Calculated properties

hcp Fe in P63/mmc by EAM (force field) -> volume 11.9 Å³/atom [observed: Fe (Im-3m): volume = 11.76 Å³/atom (298 K, diffraction)]
KBaSb in P4/nmm by rVV10 -> volume 48.6 Å³/atom
Sr2PdCu in R3m, (11-20) plane strained biaxially by -2% by PBEsol -> volume 30.2 Å³/atom
HgZnTe2 in I-42d by PET-MAD-S 1.6+D3(BJ) (machine-learned potential) -> volume 31.1 Å³/atom
ordered SrSb0.5As2.5 in Cm by HISS -> volume 27.0 Å³/atom
SrCd2H6 in P-31m by SCAN+rVV10 -> volume 13.9 Å³/atom
Al4AsBi3 in R3m by HSE06 -> volume 29.6 Å³/atom
FrYSe2 in R-3m, +1.6% strain applied along the [11-20] axis by HSE06 -> volume 33.6 Å³/atom
η-Hf3N2 in R-3m by HSE06 -> volume 13.9 Å³/atom
ordered Sn0.125Si0.875 in Cmm2 by PBEsol -> volume 22.8 Å³/atom
Sc4AsSe3 in Cmmm, (001) plane strained biaxially by +1% by HSE06 -> volume 20.5 Å³/atom
CuBiOTe in P4/nmm, -1.5% uniaxial strain along [100] by HSE06 -> volume 19.3 Å³/atom
NbCrN in P4/nmm, -1% strain applied along the [001] axis by PBEsol -> volume 10.8 Å³/atom [observed: unstrained NbCrN (P4/nmm): volume = 11.36 Å³/atom (diffraction)]
Ru5Ga in Cmmm by r2SCAN -> volume 13.7 Å³/atom
Cd2Hg2SSe3 in Pm by r2SCAN+rVV10 -> volume 28.0 Å³/atom
Sr2Ge in Fm-3m, -1% uniaxial strain along [111] by PBEsol -> volume 36.0 Å³/atom [observed: unstrained Sr2Ge (Pnma): volume = 33.67 Å³/atom (diffraction)]
WPd2 in Immm by r2SCAN+rVV10 -> volume 14.7 Å³/atom
CdZn3SeTe2S in Pm by HSE06 -> volume 26.6 Å³/atom
Y4MgAg in P4/mmm by AM05 -> volume 27.2 Å³/atom
Ta3W4Mo in Pmm2 by PET-OMAD-S (machine-learned potential) -> volume 16.6 Å³/atom
BaMgO2 in P4/nmm by r2SCAN -> volume 15.0 Å³/atom
PdPbF6 in R-3, +2% biaxial strain in the (0001) plane by HSE06 (remark: doubtful: it relaxed to a cell whose proportions differ from the given one's by over 8%) -> volume 18.8 Å³/atom
Mn2P in I4/mcm by r2SCAN -> volume 10.6 Å³/atom [observed: Mn2P (P-62m): volume = 12.26 Å³/atom (diffraction)]
In2GaTe2Se in P-3m1, (11-20) plane strained biaxially by +1.5% by HSEsol -> volume 26.1 Å³/atom
Nb6AlGa in Pm-3 by PBEsol -> volume 16.9 Å³/atom
Li2TlGaTe4 in I-4, -1% strain applied along the [001] axis by PET-OMat-S (machine-learned potential) -> volume 33.0 Å³/atom
rock-salt PbTe in Fm-3m by SevenNet-0 (machine-learned potential) -> volume 35.4 Å³/atom [observed: volume = 33.90 Å³/atom (diffraction)]
InAl2GaAs2Sb2 in Pm, (010) plane strained biaxially by -1.5% by PBEsol -> volume 26.5 Å³/atom
K4CdAs2 in R-3m by PET-OMAD-S (machine-learned potential) -> volume 37.4 Å³/atom [observed: volume = 38.42 Å³/atom (diffraction)]
B5N3P2 in Imm2 by r2SCAN -> volume 8.0 Å³/atom
LaYV2O8 in I-4, (100) plane strained biaxially by -1% by SevenNet-0 (machine-learned potential) -> volume 12.9 Å³/atom
GaAlNP in P3m1 by vdW-DF-cx -> volume 15.5 Å³/atom